In experiments on C4H2N4S4 (C2/c), the volume is 15.05 Å³/atom (291 K, diffraction). With r2SCAN+rVV10, we obtain for C4H2N4S4 in C2/c a volume of 14 Å³ per atom. With r2SCAN+U, we obtain for Am1 Ba2 Cu2 Nb1 O8 in P4/mmm, tetragonal a volume of 13 Å³ per atom.